Q: What does vdW-DF3-opt2 give for Tb3Fe5O12 (space group Ia-3d) (remark: 4f levels left out)?
A: The calculated direct band gap is 0.61 eV.

When ThSi (Pnma) is measured, the volume is 24.08 Å³/atom (diffraction).
Q: What does rev-vdW-DF2 give for FeB-type thorium monosilicide?
A: The mean atomic volume is 24.1 A^3/atom.